Calculated properties

ordered Al0.5In0.5N in P3m1 was studied in RPBE, where its calculated electronic band gap equals 1.00 eV. Experimentally, Al0.5In0.5N (alloy, wurtzite, P63mc) has an optical gap of 2.56 eV (film, sputtered on sapphire, degenerate n-type 10^20-10^21 cm-3, Burstein-Moss shifted).
Within GGA-PBE, an AgCuS(100) slab in Cmcm (thickness t = 3.9 Å) is found to have a calculated electronic band gap of 2.36 eV. When bulk AgCuS (room-temperature orthorhombic (beta), Cmc21) is measured, the band gap is 0.9 eV (optical diffuse reflectance).
Within GGA-PBE, MgGeN2 in P3m1 is found to have a calculated electronic band gap of 0.19 eV. Experiment gives MgGeN2 (Pna21) a band gap of 4.28 eV (film, optical transmittance).
Within r²SCAN, orthorhombic perovskite SrHfO3 in Pnma is found to have a calculated electronic band gap of 4.78 eV. When SrHfO3 (Pnma) is measured, the band gap is 6.1 eV (film, spectroscopic ellipsometry).
an AuCu3-type YSn3(111) slab (thickness t = 8.0 Å) was studied in WC, where its calculated electronic band gap equals 0.00 eV.
Ga3Sb2P in Imm2 was studied in GGA-PBE, where its calculated electronic band gap equals 0.18 eV.
Within DFT-LDA, a film with its surfaces parallel to the (111) planes of Ta (thickness ~10 Å, Fe replacing the outermost Ta atoms) is found to have a calculated electronic band gap of 0.00 eV.
Within GGA-PBEsol, a 2H-SiC(10-10) slab (slab thickness 13.3 Å, H-passivated) is found to have a calculated electronic band gap of 2.45 eV. When bulk SiC (2H, P63mc) is measured, the band gap is 3.2 eV.
a Pb2SnSeTe2(100) slab in Imm2 (thickness t = 4.4 Å) was studied in HSE, where its calculated electronic band gap equals 1.40 eV.
Within GGA-PBE, a film with its surfaces parallel to the (001) planes of VO2 (thickness ~7 Å, Ti replacing the outermost V atoms) is found to have a calculated electronic band gap of 0.00 eV.
a RhCo2(010) slab in Immm (thickness t = 5.4 Å) was studied in DFT-LDA, where its calculated electronic band gap equals 0.00 eV.
PbSb2O6-type CaSb2O6 in P-31m was studied in r²SCAN, where its calculated electronic band gap equals 3.42 eV. Measurements on it find a band gap of 3.6 eV (layered structure).
Within GGA-PBEsol, Ba2ZrTiO6 in P4/mmm is found to have a calculated electronic band gap of 2.29 eV. Experimentally, Ba2ZrTiO6 (alloy, Pm-3m) has a band gap of 3.3 eV (diffuse reflectance).
Within HSE06@PBE, a SnSeS(110) slab in Imma (thickness t = 5.3 Å) is found to have a calculated electronic band gap of 1.87 eV. When SnSeS (alloy, P-3m1) is measured, the band gap is 1.59 eV (nanostructure, diffuse reflectance).
A sheet of InS in P63/mmc (2 layers) was studied in PBE0@PBE, where its calculated electronic band gap equals 2.83 eV. When bulk InS (orthorhombic, Pnnm) is measured, the band gap is 2.11 eV (single crystal, 10 K, optical absorption).
KSnAs in P63mc was studied in HSE, where its calculated electronic band gap equals 0.87 eV. When it is measured, the optical gap is 0.65 eV (from a Tauc plot for an indirect gap, at an unstated temperature, by diffuse reflectance).
Within PBE0@PBE, an ordered Si0.5Ge0.5(100) slab in I-4m2 (slab thickness 3.9 Å, H-passivated) is found to have a calculated electronic band gap of 3.46 eV. Measurements on Si0.5Ge0.5 (alloy, amorphous) find an optical gap of 1.45 eV (film, hydrogenated a-Si,Ge:H, about 50 at.% Ge, glow discharge, Tauc plot).
The (11-20) surface of InGa3AlP5 in R3m (7.8 Å film) was studied in HSE, where its calculated electronic band gap equals 2.03 eV.
Within HSE06@PBE, an ordered Sn0.5Ge0.5O2(100) slab in Cmmm (thickness t = 9.7 Å) is found to have a calculated electronic band gap of 2.14 eV.
Within GGA-PBEsol, omega-Zr is found to have a calculated electronic band gap of 0.00 eV. In the lab, it shows a band gap of 0 eV (ω, a metal, no gap).
Within HSE03, I-Cu2WS4 in I-42m is found to have a calculated electronic band gap of 2.11 eV. In the lab, it shows an optical gap of 2.1 eV (roughly, at an unstated temperature, by diffuse reflectance, on a powder).
zinc-blende CdTe in F-43m was studied in HSE06@PBE, where its calculated electronic band gap equals 1.29 eV. Experimentally, CdTe (F-43m) has a band gap of 1.44 eV (cubic, direct).
an anatase-type ZrO2(110) slab (thickness t = 7.1 Å) was studied in HSE06@PBE, where its calculated electronic band gap equals 5.22 eV. In experiments on bulk ZrO2 (monoclinic, P21/c), the band gap is 5.83 eV (direct).
Within LAK, the (100) surface of Al3PSb2 in Imm2 (6.3 Å film) is found to have a calculated electronic band gap of 0.37 eV.